{"compound": "B2 YZn", "space_group": "Pm-3m", "method": "PET-OMAD-S (machine-learned potential)", "mean atomic volume [Å^3/atom]": 21.8, "observed": "volume = 22.56 Å³/atom (diffraction)"}